Computed values

r2SCANh run on tetragonal Tl2HgSnTe4 in #121 finished: formation energy = -0.33 eV atom⁻¹
HSE06 run on wurtzite-stannite Ag2ZnSiS4 finished: formation energy = -0.61 eV atom⁻¹
r²SCAN run on UFe2Ge2 in I4/mmm finished: formation energy = -0.27 eV atom⁻¹
r²SCAN run on Sm2Zr2O7 in Fd-3m finished: formation energy = -3.77 eV atom⁻¹ [experiment: formation enthalpy = -973 kcal/mol (298 K)]
HSE06+D3 run on cubic Mo7SeF48 in #229 finished: formation energy = -2.35 eV atom⁻¹
r²SCAN run on orthorhombic platinum silicide finished: formation energy = -0.69 eV atom⁻¹ [experiment: formation enthalpy = -120 kJ/mol (298.15 K)]
r²SCAN run on rhombohedral Zr4CuO2 in #166 finished: formation energy = -1.55 eV atom⁻¹
r²SCAN run on CuPd5Se8 in F-43m finished: formation energy = -0.32 eV atom⁻¹
r²SCAN run on Pd3Cu2 in P4/mmm finished: formation energy = -0.09 eV atom⁻¹
r²SCAN run on orthorhombic NaV3O7 in #62 finished: formation energy = -2.55 eV atom⁻¹
r²SCAN run on hexagonal Zr5Ir3 in #178 finished: formation energy = -0.82 eV atom⁻¹
r²SCAN run on triclinic Ba15HfZr4Ti12O48 in #1 finished: formation energy = -3.42 eV atom⁻¹
r²SCAN run on quaternary Heusler MnCoNiSn finished: formation energy = -0.22 eV atom⁻¹
HSE06 run on orthorhombic Zn2TaN3 in #36, nonmagnetic calculation finished: formation energy = -0.35 eV atom⁻¹
GGA-PBEsol run on Ta4N5 in I4/m finished: formation energy = -1.26 eV atom⁻¹
HSE06 run on monoclinic Ca8CoMn8Si7O32 in #8 finished: formation energy = -2.71 eV atom⁻¹
r2SCAN+rVV10 run on orthorhombic rubidium zirconate in #62 finished: formation energy = -2.72 eV atom⁻¹
r²SCAN run on rhombohedral YGa3S6 in #148 finished: formation energy = -1.07 eV atom⁻¹
r2SCAN+U run on monoclinic CaMn8O16 in #7 finished: formation energy = -2.02 eV atom⁻¹
optB86b-vdW run on triclinic (SeBrF5)(SeF6)11 in #1 finished: formation energy = -1.64 eV atom⁻¹
r²SCAN run on tetragonal Ti2CN in #123 finished: formation energy = -1.50 eV atom⁻¹
r²SCAN run on rhombohedral Ba4CoO6 in #167 finished: formation energy = -2.35 eV atom⁻¹
r²SCAN run on rhombohedral ErZr2Fe9 in #166 finished: formation energy = -0.13 eV atom⁻¹
HSE06+D3 run on triclinic ordered As2Se0.75S2.25 in #2 finished: formation energy = -0.11 eV atom⁻¹